Calculated properties

- Ga2TeSe, 2D form: HSE (remark: doubtful) electron affinity 3.75 eV
- Ta2Pt3SSe9 (P3m1): optB88-vdW calculated E_gap 0.00 eV
- TaS2, sheet: r²SCAN vacuum work function 6.07 eV
- MnFePt6 (Fm-3m, No. 225): PET-OMat-S (machine-learned potential) volume per atom 15.0 A^3/atom
- Cd3ZnSe4 (Cm), +2% biaxial strain in the (010) plane, other dimensions held: HSE06@PBE calculated direct band gap 1.385 eV
- SnSi3O8 (C2/m), +1.5% shear strain between [100] and [010]: MACE-MPA-0 (machine-learned potential) strain energy 1.124 meV per atom, shear stress τ 2.638 GPa
- IrPtSi2 (Pmn2_1, No. 31), ε_[100] = +1%, uniaxial: PET-OMAD-S (machine-learned potential) strain energy 0.584 meV per atom, axial stress under uniaxial loading (tensile positive) 1.314 GPa
- Ca2HfRuO6 (C2/m): SevenNet-l3i5 (machine-learned potential) (remark: without LO-TO splitting) highest Γ-point phonon frequency 769 cm⁻¹
- MnP2GeTe6, 2D form: GGA-PBE magnetization M 0.12 μB/atom
- GaAl3As4 (P2/m, No. 10), +2% (100) biaxial strain: GGA-PBE a-axis length 5.977 Å, lattice parameter b 3.877 Å, unit cell dimension c 6.708 Å, theoretical density 4.811 g/cc, average nearest-neighbour interatomic distance 2.667 Å, shortest As–neighbor distance in the first coordination shell 2.647 Å
- Gd3Pt7B2 (R-3m, No. 166): PBE+U largest local spin magnetic moment μ_spin 6.930 μB
- Sr3LaSi8 (R32, No. 155): SevenNet-0 (machine-learned potential) (remark: without LO-TO splitting) highest Γ-point phonon frequency 343 cm⁻¹
- Sr3HfTi2O9 (P4/mmm, No. 123): GGA-PBEsol direction-averaged hole mass m_h (harmonic mean) 1.385 m_0
- BiAs (R3m, No. 160): PW91 volume per atom 28.9 A^3/atom
- WMoS3Se (P3m1), +2.4% biaxial strain in the (0001) plane, other dimensions held: HSE06@PBE calculated E_gap 1.12 eV
- w-AlN, +3% (0001) biaxial strain: PBE0@PBE calculated direct band gap 5.596 eV; vs observed: unstrained AlN (wurtzite, P63mc): band gap 6.2 eV (298 K)
- Si2N2O (Cmc2_1, No. 36): GGA-PBE a-axis length 8.998 Å, lattice parameter b 5.560 Å, unit cell dimension c 4.909 Å, theoretical density 2.709 g/cc, average nearest-neighbour interatomic distance 1.685 Å; vs observed: a = 8.843, b = 5.473, c = 4.835 Å (on the paper's own axes), density 2.84 g/cm³ (sinoite, calculated from X-ray cell)
- Ag2SO4 (Fddd, No. 70), same cell size and shape as Na2SO4: GGA-PBEsol average nearest-neighbour interatomic distance 1.725 Å, avg. NN distance at the Ag site (6 neighbors) 2.450 Å
- BiTaO4 (Cmmm, No. 65): GGA-PBE m_e* 0.64 m_0
- alpha-Zr (P63/mmc): DFT-LDA (remark: doubtful) mean magnitude of the group velocity on the Fermi surface 3.062 10⁵ m/s
- Ni2In3 (P-3m1, No. 164), +1% (0001) biaxial strain: GGA-PBE a-axis length 4.476 Å, unit cell dimension c 5.336 Å, theoretical density 8.283 g/cc, average nearest-neighbour interatomic distance 2.650 Å, shortest Ni–neighbor distance in the first coordination shell 2.640 Å, longest Ni–X distance (X = first-shell neighbor) 2.986 Å; vs observed: unstrained Ni2In3 (δ', D5_13, P-3m1): a = 4.39, c = 5.3 Å
- CsCuCl3 (C222_1, No. 20), -0.5% (001) biaxial strain: GGA-PBEsol calculated E_gap 0.34 eV; vs observed: CsCuCl3 (hexagonal, P6122): optical gap 2.2 eV (film, 298 K, direct, UV-Vis Tauc plot)
- In2GaSb3 (I-4m2, No. 119): PET-OMat-S (machine-learned potential) isotropic shear modulus μ (Hill approximation) 19.42 GPa, VRH-averaged elastic modulus E 49.61 GPa, elastic constant C11 66.49 GPa, elastic constant C12 15.53 GPa, elastic constant C13 28.95 GPa, elastic constant C33 54.09 GPa
- BaCdAlSi2 (P3m1, No. 156): MACE-MPA-0 (machine-learned potential) elastic constant C44 19.70 GPa